First-principles data

Task: estimate the LDA result for cubic indium arsenide (space group No. 216).
Answer: a 6.028 Å, crystal density 5.755 g/cm3, average distance from each atom to its closest neighbor 2.610 Å and average nearest-neighbor distance around As (CN = 4) 2.610 Å
When it is measured, a = 6.058 Å (sphalerite, 298 K) and the density is 5.67 g/cm³.

Task: estimate the r2SCAN+rVV10 result for a nanosheet of SnPb$_3$O$_4$ (space group No. 107) (2-layer stack).
Answer: CBM effective mass 0.49 m₀

Q: What does MACE-MPA-0+D3(BJ) (machine-learned potential) give for the (100) surface of GeSiO$_4$ (space group No. 65) (t$_{film}$ = 12.1 Å)?
A: The surface energy per unit area is 1.52 J m⁻².

Q: What does PW91 give for YAlO3 (space group R-3c)?
A: The calculated energy gap is 5.13 eV.

Task: estimate the PET-OMAD-S (machine-learned potential) result for neutral hydrogen in an interstitial position (H$_\text{i}$) in Hf$_2$TiC$_3$ (space group No. 139) (30-atom cell, μ$_i$ = μ$_i$(pure element)).
Answer: E$_f$ 0.26 eV

Q: What does EAM (force field) give for NiAgCu$_2$ (space group No. 156)?
A: The average volume per atom is 13.3 Å³ per atom.

Q: What does PBEsol give for SnSiO$_4$ (space group No. 30)?
A: The average volume per atom is 9.8 Å³ per atom.

Q: What does LDA give for a nanosheet of AgNO$_2$ (silver nitrite) (space group No. 44) (2-layer stack)?
A: The valence band maximum below the vacuum level is 6.49 eV.

Q: What does LDA give for wurtzite magnesium telluride (space group No. 186) (remark: doubtful: it includes the strain energy of another functional's geometry)?
A: The ΔE$_f$ is -0.82 eV per atom.
In the lab, it shows a formation enthalpy of -208 kJ/mol (powder, tabulated experimental enthalpy).

Task: estimate the WC result for the (010) surface of Ta$_2$O$_5$ (tantalum pentoxide) (space group No. 65) (t$_{film}$ = 6.5 Å).
Answer: EA 3.72 eV
When Ta2O5 (phase not stated) is measured, the electron affinity is 3.2 eV.

Q: What does PBE0@PBE give for the (100) surface of beta-NaFeO2-type lithium thiogallate (t$_{film}$ = 6.5 Å)?
A: The calculated energy gap is 4.33 eV.
Experimentally, bulk LiGaS2 (Pna21) has a band gap of 4.15 eV.

Task: estimate the PBEsol result for TaP$_4$ (space group No. 15).
Answer: N(E) within ~0.2 eV of E$_F$ 0.366 states/eV per atom

Q: What does r2SCAN give for Co4NiPt2Cu5 (space group Pmm2) (remark: doubtful: it includes the strain energy of another functional's geometry)?
A: The ΔE$_f$ is 0.03 eV per atom.

Task: estimate the r2SCAN result for Ge2SiC (space group Pmn21).
Answer: N(E) within ~0.4 eV of E$_F$ 0.234 states/eV per atom

Q: What does PBEsol give for In2AlP3 (space group Cc)?
A: The min. internuclear distance is 2.364 Å.

Q: What does PBE give for lithium-site zinc (Zn$_\text{Li}$) in LiAg$_3$ (space group No. 194) (25% Zn-doped, under +3% (0001) epitaxial strain) (remark: doubtful)?
A: The N(E) within ~0.4 eV of E$_F$ is 0.259 states/eV per atom.

Task: estimate the r2SCAN result for antimony-site tin (Sn$_\text{Sb}$) in half-Heusler ZrCoSb (on 1 of 8 sublattice sites).
Answer: energy of substitution 1.20 eV

Q: What does LDA give for a sheet of In2SeS (space group R3m) (2 layers) (remark: doubtful)?
A: The EA is 5.21 eV.

Task: estimate the HSE03 result for a nanosheet of Ge$_5$SiP$_6$.
Answer: calculated energy gap 2.33 eV

Task: estimate the MACE-MPA-0+D3(BJ) (machine-learned potential) result for the (100) surface of CdSnO$_3$ (cadmium metastannate) (space group No. 12) (t$_{film}$ = 11.6 Å).
Answer: surface energy per unit area 0.85 J m⁻²

Q: What does PBEsol give for the (10-10) surface of SiC (silicon carbide) (space group No. 194) (t$_{film}$ = 7.5 Å) (remark: doubtful: it includes the strain energy of another functional's geometry)?
A: The surface energy per unit area is 3.23 J m⁻².
When SiC (phase not stated) is measured, the mean surface energy is 2.8 J/m² (ceramic).

Q: What does HSE06@PBE give for a thin film exposing the (110) face of BN (boron nitride) (thickness ≈ 8 Å)?
A: The calculated E$_g$ (direct) is 4.622 eV.

Task: estimate the SCAN result for WHfMo2Se8 (space group Pmm2, #25) (remark: doubtful: it includes the strain energy of another functional's geometry).
Answer: WMo$_3$Se$_8$–WHf$_3$Se$_8$ mixing energy (Pmm2 endmembers as reference) 46.46 meV per atom

Q: What does SevenNet-l3i5 (machine-learned potential) give for a neutral Sb-on-Al antisite in AlSb (space group F-43m) (32-atom cell, Al-rich)?
A: The E$_f$ is 1.81 eV.

Task: estimate the PBEsol result for a neutral oxygen monovacancy (V$_\text{O}$) (site 2 of 2) in IrO$_2$ (iridium oxide) (space group No. 65) (+1% biaxial (110) strain, 24-atom supercell, O-rich conditions).
Answer: E$_f$ 3.70 eV

Q: What does PBEsol give for Mg$_3$Li$_2$Au (space group No. 164)?
A: The calculated energy gap is 0.00 eV.

Q: What does revPBE give for the (11-20) surface of ZnGeN$_2$ (zinc germanium nitride) (space group No. 156) (t$_{film}$ = 9.6 Å) (remark: doubtful: it includes the strain energy of another functional's geometry)?
A: The surface energy per unit area is 0.84 J m⁻².

Q: What does PBE give for VWMoSi$_6$ (space group No. 42)?
A: The N(E) within ~0.2 eV of E$_F$ is 0.334 states/eV per atom.

Q: What does PBE give for CsKH$_6$SnO$_6$ (space group No. 146)?
A: The calculated energy gap is 3.41 eV.

Q: What does PBE give for the (010) surface of PtPdSi$_2$ (space group No. 11) (t$_{film}$ = 3.6 Å)?
A: The average distance from each atom to its closest neighbor is 2.432 Å, the z$_{max}$ − z$_{min}$ of the slab's atomic positions is 2.619 Å and the min. internuclear distance is 2.420 Å.

Task: estimate the HSE06@PBE result for Na$_3$HF$_2$ (space group No. 12).
Answer: calculated energy gap 5.34 eV

Task: estimate the PBEsol result for a nanosheet of HfSSe (remark: doubtful).
Answer: unit cell dimension b 18.98 Å